Calculated properties

crystal & symmetry & theory & remark & result & experimental value \\
\hline
monoclinic H₂ZnSiO₄ & Pm & MACE-MPA-0 (machine-learned potential) & - & lowest optical phonon at the zone centre (negative if imaginary) 143.3 cm⁻¹ & - \\
trigonal ordered In₀.₅Ga₀.₅P₀.₅Sb₀.₅ & P3m1 & PBE+D2 & - & calculated band gap 0.0 eV & - \\
cubic NaAg₃Cl₄ & P4̄3m & DFT (PBE) & without LO-TO splitting & top optical phonon 190 cm-1 & - \\
rocksalt gallium monoarsenide & - & PET-OMAD-S (machine-learned potential) & without LO-TO splitting & top optical phonon 128 cm-1 & GaAs (F-43m): highest zone-centre phonon = 269.1 cm⁻¹ (polycrystal, 295 K, micro-Raman) \\